Simulation summary

A neutral vacancy on the S sublattice (V_S) (site 4 of 5) in ZrSn3S5Se3 (No. 156) (36 atoms/cell) was studied in HSE06+D3, where its computed largest gap near E_F equals 1.336 eV and its computed E_LUMO − E_HOMO equals 1.336 eV. Experiment gives undoped SnSe (orthorhombic, Pnma) a band gap of 0.9 eV. Cl incorporated on the Se sublattice (Cl_Se) in alpha-SnSe (dopant: Cl, 12.5%) was studied in HSE06, where its computed largest gap near E_F equals 0.586 eV and its computed E_LUMO − E_HOMO equals 0.000 eV. When undoped AgInS2 (chalcopyrite, I-42d) is measured, the band gap is 1.9 eV (direct, at unspecified low temperature, electroreflectance). Co incorporated on the In sublattice (Co_In) in chalcopyrite AgInS2 (1 out of 8) was studied in M11 (remark: doubtful), where its computed largest gap near E_F equals 5.748 eV. In the lab, ZnS (P63mc) shows a band gap of 3.84 eV (6H). 6H-ZnS (No. 186) was studied in DD-RSH-CAM, where its computed largest gap near E_F equals 4.084 eV and its computed E_LUMO − E_HOMO equals 4.084 eV. Within r²SCAN+rVV10, a neutral Br vacancy (site 2 of 2) in KNaSr2Br6 (R3) (30-atom cell) is found to have a computed largest gap near E_F of 3.609 eV and a computed E_LUMO − E_HOMO of 0.599 eV. Ga6P3As2Sb (No. 6) was studied in HSE06, where its computed largest gap near E_F equals 1.214 eV and its computed E_LUMO − E_HOMO equals 1.214 eV. Measurements on undoped LaTaN2O (monoclinic perovskite, C2/m) find a band gap of 1.95 eV (powder, UV-vis diffuse reflectance). Zr incorporated on the La sublattice (Zr_La) (8-fold site) in LaTaN2O (No. 26) (1 out of 8) was studied in HSE06, where its computed largest gap near E_F equals 1.837 eV and its computed E_LUMO − E_HOMO equals 0.000 eV. Within optB86b-vdW, a neutral S-on-Se antisite (site 3 of 4) in Zn3SSe2 (Cm) (36-atom cell) is found to have a computed largest gap near E_F of 1.325 eV and a computed E_LUMO − E_HOMO of 1.325 eV. Within HSE06+D3(BJ), Mg3Sn2ZnO6 (No. 6) is found to have a computed largest gap near E_F of 2.846 eV and a computed E_LUMO − E_HOMO of 2.846 eV. Measurements on undoped AgGaTe2 (chalcopyrite, I-42d) find a band gap of 1.32 eV (direct). Within HSE03, Se incorporated on the Ga sublattice (Se_Ga) in AgGaTe2 (No. 122) (1 out of 8) is found to have a computed largest gap near E_F of 0.524 eV, a computed E_LUMO − E_HOMO of 0.390 eV, a total spin magnetic moment of the cell of 1 μB and a maximum spin magnetic moment on a single atom of 0.312 μB. Au incorporated on the Pd sublattice (Au_Pd) in La2Pd2O5 (No. 84) (1 out of 8) was studied in HSE06, where its computed largest gap near E_F equals 1.772 eV, its computed E_LUMO − E_HOMO equals 1.772 eV, its total spin magnetic moment of the cell equals 1 μB and its maximum spin magnetic moment on a single atom equals 0.470 μB. Within r²SCAN+D3(BJ)-ATM, a neutral vacancy on the Ge sublattice (V_Ge) in BeHgGeSe4 (No. 82) (35 atoms/cell) is found to have a computed largest gap near E_F of 0.708 eV and a computed E_LUMO − E_HOMO of 0.708 eV. In experiments on Al2O3 (C2/m), the band gap is 7.4 eV (θ). Within evGW@r²SCAN, theta-Al2O3 is found to have a computed largest gap near E_F of 8.556 eV and a computed E_LUMO − E_HOMO of 8.556 eV. Within HSE06, SrHgAs2O7 (No. 2) is found to have a computed largest gap near E_F of 3.211 eV and a computed E_LUMO − E_HOMO of 3.211 eV. Measurements on Zn0.5Mg0.5Ga2O4 (alloy, spinel, Fd-3m) find a band gap of 4.75 eV (single crystal). MgZnGa4O8 (No. 160) was studied in B1WC, where its computed largest gap near E_F equals 3.757 eV and its computed E_LUMO − E_HOMO equals 3.757 eV. Mg incorporated on the Na sublattice (Mg_Na) (site 3 of 3) in Na3InCl6 (No. 146) (1 out of 9) was studied in SCAN, where its computed largest gap near E_F equals 2.390 eV and its computed E_LUMO − E_HOMO equals 0.768 eV. Within HSE06, Ta incorporated on the W sublattice (Ta_W) in CaWO4 (No. 15) (1 out of 4) is found to have a computed largest gap near E_F of 4.792 eV, a computed E_LUMO − E_HOMO of 0.301 eV, a total spin magnetic moment of the cell of 1 μB and a maximum spin magnetic moment on a single atom of 0.330 μB. A neutral Mg vacancy (site 3 of 3) in Mg3Cd2Zn3O8 (Pm) (32-atom cell) was studied in r2SCAN, where its computed largest gap near E_F equals 0.824 eV and its computed E_LUMO − E_HOMO equals 0.000 eV. Cu incorporated on the Ag sublattice (Cu_Ag) in YAgS2 (No. 10) (1 out of 8) was studied in r2SCAN, where its computed largest gap near E_F equals 2.042 eV and its computed E_LUMO − E_HOMO equals 2.042 eV. Within DD-RSH-CAM, a neutral vacancy on the Al sublattice (V_Al) (6-fold site) in MgGaAlO4 (No. 8) (28 atoms/cell) (remark: doubtful) is found to have a computed largest gap near E_F of 1.668 eV. Cl incorporated on the S sublattice (Cl_S) in In4Se3S (No. 186) (1 out of 6) was studied in HSE06+D3(BJ), where its computed largest gap near E_F equals 0.947 eV. In the lab, Mg3Pb3P2TeO14 (P321) shows a band gap of 4.96 eV (trigonal). Mg3Pb3P2TeO14 (No. 150) was studied in MN12-SX, where its computed largest gap near E_F equals 4.675 eV and its computed E_LUMO − E_HOMO equals 4.675 eV. In3Al3P5Sb (No. 6) was studied in vdW-DF3-opt2, where its computed largest gap near E_F equals 0.267 eV and its computed E_LUMO − E_HOMO equals 0.267 eV. Within HSE06, Pt incorporated on the Al sublattice (Pt_Al) (site 2 of 2) in CaAl2O4 (No. 11) (dopant: Pt, 25%) is found to have a computed largest gap near E_F of 1.490 eV and a computed E_LUMO − E_HOMO of 0.000 eV. Experimentally, undoped ZnGa2Se4 (phase not stated) has a band gap of 2.2 eV (298 K, approximate value). Ge incorporated on the Ga sublattice (Ge_Ga) in ZnGa2Se4 (No. 111) (1 out of 8) was studied in TPSSh, where its computed largest gap near E_F equals 0.948 eV and its computed E_LUMO − E_HOMO equals 0.000 eV. Within HSE06, Zn substituting for Tl (6-fold site) in Cs2Tl3Br5 (C2/m) (1 in 9) is found to have a computed largest gap near E_F of 2.854 eV, a computed E_LUMO − E_HOMO of 0.798 eV, a total spin magnetic moment of the cell of 1 μB and a maximum spin magnetic moment on a single atom of 0.137 μB. Experimentally, undoped SrP2 (P21/c) has a band gap of 1.3 eV (UV-vis spectroscopy). Sn incorporated on the P sublattice (Sn_P) (site 1 of 3) in SrP2 (No. 14) (1 out of 24) was studied in HSE06, where its computed largest gap near E_F equals 0.845 eV and its computed E_LUMO − E_HOMO equals 0.000 eV. Within GW (G₀W₀@r²SCAN), Sb incorporated on the Mg sublattice (Sb_Mg) in MgAl2O4 (No. 63) (1 out of 10) is found to have a computed largest gap near E_F of 2.959 eV and a computed E_LUMO − E_HOMO of 2.833 eV. Experimentally, SnSSe (alloy, P-3m1) has a band gap of 1.59 eV (nanostructure, diffuse reflectance). Within MS0, SnSSe (No. 5) is found to have a computed largest gap near E_F of 1.903 eV and a computed E_LUMO − E_HOMO of 1.903 eV. Within r²SCAN+D4, Cl incorporated on the F sublattice (Cl_F) in scheelite-type LiBiF4 (1 out of 16) is found to have a computed largest gap near E_F of 5.181 eV and a computed E_LUMO − E_HOMO of 5.181 eV. A neutral vacancy on the Cu sublattice (V_Cu) in BaCu2Sb2Se6 (No. 2) (33 atoms/cell) was studied in HSE06, where its computed largest gap near E_F equals 1.057 eV and its computed E_LUMO − E_HOMO equals 0.000 eV. ZrSnS2Se2 (No. 12) was studied in r²SCAN0, where its computed largest gap near E_F equals 1.265 eV and its computed E_LUMO − E_HOMO equals 1.265 eV.